Computed values

rev-vdW-DF2 predicts that AlBN$_2$ (P$\bar{6}$m2) has a volume of 11 A^3/atom.

rev-vdW-DF2 gives SnCd$_3$Se$_2$Te$_2$ (P4mm) a volume of 27 A^3/atom.

r2SCAN gives CuAl$_2$ (copper dialuminide) (I4/mmm) ((001)-plane biaxial strain: +1.2%) a volume of 14 A^3/atom. When unstrained CuAl2 (I4/mcm) is measured, the volume is 14.96 Å³/atom (diffraction).

SevenNet-0 (machine-learned potential) gives ZrTaC2 (R-3m) a volume of 12 A^3/atom.